formula  space group  case  measured  method  remark  result
Se  P3121  As substituting for Se, 1 in 27  undoped Se (hexagonal, P3121): band gap 1.74 eV (300 K)  r2SCAN+D3(BJ)  -  theoretical widest gap near the Fermi level 0.215 eV; theoretical gap between filled and empty levels 0.000 eV
O2Si (110) surface  I-4, #82  18.8-Å-thick slab  bulk O2Si (P42/mnm): optical gap 8.75 eV (single crystal, 290 K, optical absorption threshold)  PBE0@PBE  -  theoretical smallest direct gap 6.454 eV
GeHfSi3Ti  C2, #5  -  -  PBEsol  -  volume 15.2 Å³ per atom
LiNa2Te3 (100) surface  Cmcm, #63  14.1-Å-thick slab  -  PBE  -  density of states within about 0.2 eV of the Fermi level 0.360 states/eV per atom
Cu4Si2Zr3  P-62m, #189  -  -  LDA (VWN)  -  density of states within about 0.4 eV of the Fermi level 0.420 states/eV per atom
C2Ge2SiSn3  P3m1, #156  -  -  PBEsol  -  density 5.908 g/cm³; mean distance to the nearest neighbour 2.201 Å; lattice constant a 3.407 Å; lattice constant c 15.48 Å; mean distance from Ge to its 4 nearest neighbours 2.184 Å; mean distance from C to its 4 nearest neighbours 2.104 Å
Mo2SSe2Te  P3m1, #156  -  -  rev-vdW-DF2+U  -  theoretical widest gap near the Fermi level 0.241 eV; theoretical gap between filled and empty levels 0.241 eV
rock-salt ClLi (001) surface  Fm-3m, #225  12.9-Å-thick slab  -  PBEsol  -  ionization energy 7.05 eV
Cl4MnNi  -  In atom occupying a Mn lattice site in a sheet, with 16.7% indium  -  HSE06  -  electron affinity 4.22 eV
Al2Cu  P-3m1, #164  -  -  LDA  doubtful  mean Fermi velocity 9.375 10⁵ m/s
GaAl2PAs2  P3m1  (11-20) surface, 7.9 Å film  -  r²SCAN  -  theoretical smallest direct gap 1.715 eV
hexagonal La2O2S (11-20) surface  P-3m1, #164  6.0-Å-thick slab  -  SevenNet-l3i5 (machine-learned potential)  -  surface energy 0.85 J/m²
LuNaO2 (001) surface  I41/amd, #141  5.0-Å-thick slab  -  PBE  -  electron affinity 1.72 eV
In2PSb (11-20) surface  R3m, #160  4.4-Å-thick slab  -  PBEsol  -  electron affinity 3.65 eV
P2Sb  P21/m, #11  -  -  PET-MAD-S 1.6 (machine-learned potential)  doubtful: it includes the strain energy of another functional's geometry  formation energy 0.25 eV per atom
rock-salt MgS  Fm-3m  (001) surface, 7.8 Å film  -  PBE  -  ionization energy 5.58 eV
CuO2Sn  P4mm, #99  atomically thin sheet, layer count 3  -  PBE+D3(BJ)  -  cleavage energy 0.39 J/m²
CdCl2  R-3m  sheet, 2 layers  -  PBE+D3(BJ)  -  electron affinity 4.22 eV
MoP2 (100) surface  C2/m, #12  11.1-Å-thick slab  -  PBE  -  work function 4.64 eV
2H-S2Ta  -  neutral Ta vacancy, S-rich limit, 24-atom supercell  -  PBE+D3(BJ)  -  formation energy 2.16 eV
half-Heusler IrMnSb  -  neutral Ir vacancy, 24-site supercell  -  RPBE  -  density of states within about 0.4 eV of the Fermi level 0.472 states/eV per atom; spin polarisation near the Fermi level 28.61 %; net spin moment of the cell 25.99 μB; largest spin moment on one atom 3.592 μB
211 MAX phase AlCTi2  -  -  -  PBE  -  formation energy -0.75 eV per atom
LuO4Ta  P2/c, #13  Nb atom occupying a Ta lattice site, 1 out of 4  -  MACE-MPA-0 (machine-learned potential)  -  substitution energy 1.07 eV
As2Ga2In3P3  Cm, #8  -  -  HSE06  -  theoretical widest gap near the Fermi level 0.665 eV; theoretical gap between filled and empty levels 0.665 eV